How well do first-principles methods describe C8H8BiCl3N4 (P-1)?

Volume
- calculated, r2SCAN+rVV10: 12.87 Å³/atom
- lab: 13.29 Å³/atom (100 K, diffraction)